Simulation summary

Compound & Space group & System & Functional & Remark & Result & measured \\
\hline
BiSb$_{3}$Se$_{6}$ & R3m & - & PBE+D3(BJ) & - & calculated gap between filled and empty levels 0.169 eV & - \\
Ta$_{2}$Ti(0001) surface & P$\bar{3}$m1 & 11.3 Å thick film & DFT (PBEsol) & - & work function 3.9 eV & - \\
GaMg$_{14}$Zn & Amm2 & magnesium-site silver (site 7 of 7), substituted fraction x = 1/28 & DFT (PBE) & doubtful & substitution energy -0.5 eV & - \\
ordered CuIn$_{0.75}$Al$_{0.25}$O$_{2}$ & P2/m & - & DFT (r2SCAN) & - & lattice constant a 5.560 Å; lattice constant b 3.183 Å; lattice constant c 11.67 Å; β of the conventional cell 98.73 ° & - \\
NbSe$_{4}$W & P$\bar{6}$m2 & niobium-site antimony, substituted fraction x = 1/4 & vdW-DF-cx & - & substitution energy 3.9 eV & - \\
rock-salt InN & Fm-3m & (001) surface, 4.6 Å film & DFT (PBE) & - & work function 4.1 eV & - \\
PtSeTe & Cm & (010) surface, 5.9 Å film & rev-vdW-DF2 & - & work function 5.2 eV & - \\
ordered CuIn$_{0.5}$Al$_{1.5}$(110) surface & Fmm2 & 8.6 Å thick film & PBE+rVV10L & - & work function 4.2 eV & - \\
wurtzite zinc sulphide(11$\bar{2}$0) surface & P6$_{3}$mc & 7.6 Å thick film & PET-OMAD-S+D3(BJ) (machine-learned potential) & - & surface energy 0.7 J/m² & - \\
Co & Fm-3m & - & DFT (LDA) & - & density of states within about 0.2 eV of the Fermi level 1.217 states/eV per atom; mean Fermi velocity 3.537 10⁵ m/s; spin polarisation near the Fermi level -67.82 %; largest spin moment on one atom 1.561 μB & Co (cubic close-packed (fcc), nanocrystalline, Fm-3m): ordered moment 1.8 μB (film, 21.6 nm, for Co, 300 K, SQUID magnetometry) \\
TaVF & Cm & - & DFT (LDA) & - & formation energy -1.0 eV per atom & - \\
Hf$_{3}$S$_{4}$Se$_{2}$ & C2/m & isolated sheet, 1L & PBE+D3(BJ) & - & calculated band gap 0.8 eV & - \\
ordered Cd$_{0.2}$Hg$_{0.8}$S & I$\bar{4}$m2 & - & MACE-MPA-0 (machine-learned potential) & - & bulk modulus 49 GPa & - \\
AsSSbTe$_{2}$ & R3m & isolated sheet, number of layers: 2 & PBE+D3(BJ) & - & mean distance to the nearest neighbour 2.828 Å; height between the outermost atoms 16.13 Å; mean spacing of the layers 9.526 Å & - \\
ordered KSnAs$_{0.5}$Sb$_{0.5}$(11$\bar{2}$0) surface & P3m1 & 6.5 Å thick film & MACE-MPA-0+D3(BJ) (machine-learned potential) & - & surface energy 0.5 J/m² & - \\
Ga$_{5}$InN$_{6}$ & P3m1 & - & DFT (r2SCAN) & - & lattice constant a 3.243 Å; lattice constant c 15.94 Å & - \\
ordered Sn$_{0.75}$Ge$_{0.25}$O$_{2}$ & Cmmm & neutral tin-site vacancy (site 1 of 2), 24-atom cell, μ$_{i}$ = μ$_{i}$(pure element) & DFT (PBE) & - & formation energy 10.9 eV & - \\
AuCu2AsS4 & P-42m & Si substituting for As, 1 in 4 & RPBE & doubtful & density of states within about 0.4 eV of the Fermi level 0.430 states/eV per atom & - \\
AuLa & Cmcm & lanthanum-site yttrium, substituted fraction x = 1/12 & vdW-DF-C09 & doubtful: it includes the strain energy of another functional's geometry & substitution energy -0.2 eV & - \\
AlPdScZn(110) surface & F$\bar{4}$3m & 11.3 Å thick film & DFT (PBEsol) & - & work function 4.1 eV & - \\
WSTe & P-6m2 & neutral S-on-Te antisite, under -1.2% of biaxial strain in the (0001) plane, 24-atom cell, from the pure elements & PBE+D3(BJ) & doubtful & formation energy -1.7 eV & - \\
HfSSe$_{3}$Sn & P3m1 & neutral sulfur-on-hafnium antisite, simulation box of 24 atoms & revTPSS & - & calculated widest gap near the Fermi level 0.609 eV; calculated gap between filled and empty levels 0.609 eV & - \\
ordered Si$_{0.5}$Ge$_{0.25}$Sn$_{0.25}$(11$\bar{2}$0) surface & P3m1 & H-terminated 8.2 Å slab & HSEsol & - & ionization energy 5.1 eV & - \\
ordered InTe$_{0.25}$Se$_{0.25}$S$_{0.5}$ & P3m1 & sulfur-site bromine (site 2 of 2), substituted fraction x = 1/8 & PBE+D3(BJ) & doubtful & net spin moment of the cell 0.112 μB; largest spin moment on one atom 0.007 μB & - \\
CrCuFeNi & P4mm & - & DFT (PBEsol) & - & volume 11 Å³ per atom & - \\
GeSb$_{2}$Se$_{4}$ & R3m & isolated sheet, 1L & DFT (LDA) & doubtful & ionization energy 5.8 eV & - \\
nickel & - & - & DFT (PBE) & - & density of states within about 0.4 eV of the Fermi level 1.490 states/eV per atom; spin polarisation near the Fermi level -66.33 %; largest spin moment on one atom 0.664 μB; Drude plasma energy (mean over directions) 7.226 eV; resistivity times mean free path, ρλ (mean over directions) 3.985 10⁻¹⁶ Ω m² & ordered moment 0.62 μB (for Ni, neutron scattering), plasma energy 4.88 eV (Drude fit by eye to infrared optical constants); Ni (Fm-3m): product of resistivity and mean free path 18.3 10⁻¹⁶ Ω m² (film, 295 K, by Fuchs' model, Fuchs-Sondheimer fit of resistivity against thickness) \\
C$_{6}$HfNb$_{3}$Ti$_{2}$(100) surface & C2/m & 6.6 Å thick film & DFT (PBEsol) & - & density of states within about 0.2 eV of the Fermi level 0.248 states/eV per atom & - \\
nickel cobalt sulfide & I4$_{1}$/amd & nickel-site platinum, substituted fraction x = 1/4 & DFT (PBEsol) & - & lattice constant a 6.544 Å; lattice constant c 9.255 Å; mean distance from the doped site to its 4 nearest neighbours 2.257 Å; change in volume per atom 1.924 % & - \\
orthorhombic NiGe & Pnma & (100) surface, 5.3 Å film & r²SCAN+rVV10 & - & surface energy 2.0 J/m² & - \\
Ta2O5 & Cmmm & (010) surface, 19.7 Å film & DFT (PBE) & - & electron affinity 4.6 eV & Ta2O5 (phase not stated): electron affinity 3.3 eV \\
PbHgS2 & R3m & (11-20) surface, 8.2 Å film & DFT (r2SCAN) & - & surface energy 0.2 J/m² & - \\